Computed values

When ScSnMoO₆ (space group P4₂nm, tetragonal) is calculated with r²SCAN+U, the computed bandgap is 2.0 eV.
When Zn₂HfO₄ (space group C2/m, monoclinic) is calculated with r2SCAN, the computed bandgap is 3.3 eV.
When Ba₂Gd(BO₃)₂Cl (space group P2₁/m, monoclinic) is calculated with r2SCAN, the computed bandgap is 4.7 eV.
We ran r²SCAN+U on BaMo2O2(P2O7)2 (space group P21/c) and found that its computed bandgap is 2.7 eV.
We ran r²SCAN+rVV10 on YbOBr (space group P4/nmm, tetragonal) and found that its computed bandgap is 0.3 eV.
We ran r2SCAN on Ba₂ZnTeO₆ (space group Fm3̄m, cubic) and found that its computed bandgap is 1.6 eV. In experiments on Ba2ZnTeO6 (12-layer polytype, R-3m), the band gap is 3.52 eV (powder, UV-visible absorption).
We ran r2SCAN on Li₂HfO₃ (space group C2/c, monoclinic) and found that its computed bandgap is 4.9 eV.
We ran r2SCAN on LuBi₂O₄I (space group P4/mmm, tetragonal) and found that its computed bandgap is 1.8 eV.
When Cu₆GaO₈ (space group Fm3̄m, cubic) is calculated with r2SCAN, the computed bandgap is 0.0 eV.
We ran r2SCAN on Ba₂SnF₈ (space group C2/m, monoclinic) and found that its computed bandgap is 5.4 eV.
When Mg₂CdTe₃ (space group Cc, monoclinic) is calculated with r²SCAN+rVV10, the computed bandgap is 2.4 eV.
When KY(BH₄)₄ (space group Cmcm, orthorhombic) is calculated with r2SCAN, the computed bandgap is 6.5 eV.
When MoAl₁₂ (space group Im3̄, cubic) is calculated with r2SCAN, the computed bandgap is 0.0 eV.
We ran r2SCAN on LaYCu₂O₄ (space group P3̄m1, trigonal) and found that its computed bandgap is 2.9 eV.
We ran r²SCAN+rVV10 on In₂TeSe₂ (space group I4₁md, tetragonal) and found that its computed bandgap is 1.8 eV.
We ran r2SCAN on CdSiN₂ (space group I4̄2d, tetragonal) and found that its computed bandgap is 2.2 eV.
We ran r2SCAN on Ba₂Ag(BO₃)₂ (space group C2/m, monoclinic) and found that its computed bandgap is 0.6 eV.
When CdUO4 (space group Cmmm) is calculated with r2SCAN, the computed bandgap is 2.2 eV.
When BiCdS₂Br (space group C2/m, monoclinic) is calculated with r2SCAN, the computed bandgap is 2.1 eV.
We ran r2SCAN on RhAsTe (space group P2₁3, cubic) and found that its computed bandgap is 0.7 eV.
We ran r2SCAN on In3GaO6 (space group Cmc21) and found that its computed bandgap is 1.3 eV.
When Ba2CuGaS4 (space group P21/m) is calculated with r2SCAN, the computed bandgap is 1.7 eV.
When ZnTiF₆ (space group R3̄, rhombohedral) is calculated with r2SCAN, the computed bandgap is 4.6 eV.
When SrMoO4 (space group P21/c) is calculated with r2SCAN, the computed bandgap is 4.7 eV.
When Al₅O₃N₃ (space group Pmm2, orthorhombic) is calculated with r2SCAN, the computed bandgap is 4.2 eV.
We ran r²SCAN+U on cubic LaTiO₃ (space group Pm3̄m, cubic) and found that its computed bandgap is 0.0 eV. Experiment gives LaTiO3 (phase not stated) a band gap of 0.2 eV (antiferromagnetic insulating state, below 125 K).
When LaB2O4Cl (space group P-1) is calculated with r2SCAN, the computed bandgap is 5.0 eV.
We ran r2SCAN on Cu₂AlBSe₄ (space group I4̄, tetragonal) and found that its computed bandgap is 1.8 eV.
When LiSrAs (space group Pnma, orthorhombic) is calculated with r2SCAN, the computed bandgap is 1.5 eV.
When Bi₁₂NbO₂₀ (space group I23, cubic) is calculated with r2SCAN, the computed bandgap is 0.0 eV.
When LaRh2P2 (space group P4/nmm) is calculated with r2SCAN, the computed bandgap is 0.0 eV.
We ran r2SCAN on US2O9 (space group P-1) and found that its computed bandgap is 2.7 eV.